{"formula": "galena (PbS)", "xc": "r2SCAN", "VRH shear modulus G [GPa]": 32.32, "Young's modulus (Voigt–Reuss–Hill average) [GPa]": 81.82, "c11 [GPa]": 139.2, "c12 [GPa]": 17.66, "c44 [GPa]": 20.58, "experimental value": "shear modulus = 32.6 GPa (galena), Young's modulus = 68.95 GPa (polycrystal, PECS sintered, resonant ultrasound spectroscopy), C11 = 124 GPa (galena, 298 K), C12 = 29.8 GPa (cubic), C44 = 23 GPa (300 K)"}